DFT results

HSE run on Cu₂SnBr₃Cl₃ (R3, rhombohedral) finished: theoretical E_g (direct) = 1.88 eV, D_calc = 3.70 g/cm3
GGA-PBE run on YCu₂Si₂ (I4/mmm, tetragonal) finished: D_calc = 5.71 g/cm3, formation energy with respect to competing phases = -114 meV/atom, cohesive energy of the solid = 4.68 eV/atom, DOS at the Fermi level = 0.25 per eV per atom
r²SCAN run on Ti₃Ga (Pm-3m, cubic) finished: incompressibility = 122 GPa
r2SCAN+U+rVV10 run on Cs3Fe2Cl7F2 (Cm) finished: formation enthalpy = -1.91 eV/atom
a learned potential, on a structure that the potential relaxed and DFT didn't run on CdAsO₂Cl (P1, triclinic) finished: V_MLIP (MLIP-relaxed geometry, not DFT-relaxed) = 17.82 Å³ per atom, E_f (MLIP energy and geometry, not DFT-relaxed) = -1.383 eV/atom, energy relative to competing phases from a machine-learning potential, on a geometry optimized with the potential but not with DFT = 7 meV/atom
r²SCAN run on Ni₂CdIn (Fm-3m, cubic) finished: atomic volume = 14.8 Å³ per atom
r2SCAN+rVV10 run on MnI₂·2H₂O (Immm, orthorhombic) finished: formation enthalpy = -0.97 eV/atom; vs experimental value: MnI2(H2O)2 (phase not stated): formation enthalpy -201.4 kcal/mol (298 K)
r2SCAN+U run on SrCa₄O₅ (R-3m, rhombohedral) finished: formation enthalpy = -3.23 eV/atom
GGA-PBE run on antiperovskite Ca₃SnO finished: atomic volume = 22.7 Å³ per atom; vs experimental value: volume 22.59 Å³/atom (diffraction)
r²SCAN run on ε-VO(PO4) (Cc) finished: net magnetization = 0.00 Bohr magnetons per atom
GGA-PBE run on Cs₃Ca₂H₇ (I4/mmm, tetragonal) finished: formation enthalpy = -0.36 eV/atom
r²SCAN run on magnesium aluminate (MgAl₂O₄) (Pmma, orthorhombic) finished: atomic volume = 9.5 Å³ per atom; vs experimental value: MgAl2O4 (Fd-3m): volume 9.42 Å³/atom (diffraction)
r2SCAN+rVV10 run on RbCrI₃ (C2/c, monoclinic) finished: theoretical E_g (direct) = 0.77 eV
r²SCAN run on GdTi₃Ni₃Sn₄ (R3m, rhombohedral) finished: net magnetization = 0.66 Bohr magnetons per atom
HSE run on BaThF₆ (P-6m2, hexagonal) finished: atomic volume = 15.1 Å³ per atom
HSEsol run on BaAg2SiTe4 (I-42m) finished: atomic volume = 31.1 Å³ per atom
r2SCAN+rVV10 run on ZnPdCl₆ (R3, rhombohedral) finished: atomic volume = 22.6 Å³ per atom
r²SCAN run on GeB₂O₃F₂ (P31m, trigonal) finished: formation enthalpy = -2.43 eV/atom
HSE run on 2H-AuAlO2 (P63/mmc) finished: theoretical E_g (direct) = 2.64 eV
HSE06+D3 run on nitrogen trichloride (NCl₃) (Cmc2₁, orthorhombic) finished: formation enthalpy = 0.41 eV/atom
r²SCAN run on VCoP2 (P-3m1), no spin finished: atomic volume = 12.6 Å³ per atom
r²SCAN run on infinite-layer LaNiO₂ finished: maximum local moment m_max = 0.97 μ_B, spontaneous magnetization = 0.00 T, magnitude of the spin polarization at the Fermi level = 0.0 %, E(lowest non-FM order) − E(FM) = -76 meV per magnetic atom
r2SCANh run on CuNbO₃ (C2/m, monoclinic) finished: atomic volume = 13.7 Å³ per atom; vs experimental value: volume 13.54 Å³/atom (diffraction)
r2SCAN+rVV10 run on Rb₂₃Pb₈Sc₁₅O₃₀ (P-1, triclinic) finished: D_calc = 4.52 g/cm3, formation energy with respect to competing phases = 68 meV/atom, cohesive energy of the solid = 4.92 eV/atom, DOS at the Fermi level = 0.05 per eV per atom